DFT results

luberoite (Pt$_{5}$Se$_{4}$) by r2SCAN+D4 => volume per atom 18.6 Å^3/atom [experiment: volume 18.35 Å³/atom (diffraction)]
zinc-blende cadmium sulfide in F$\bar{4}$3m by r2SCAN+D3 => volume per atom 25.0 Å^3/atom [experiment: volume 24.81 Å³/atom (diffraction)]
γ-copper(I) iodide in F$\bar{4}$3m by HSE06+D3 => volume per atom 26.5 Å^3/atom [experiment: volume 29.08 Å³/atom (diffraction)]
1T-zirconium disulfide by revTPSS (remark: it relaxed far from the starting structure) => volume per atom 29.3 Å^3/atom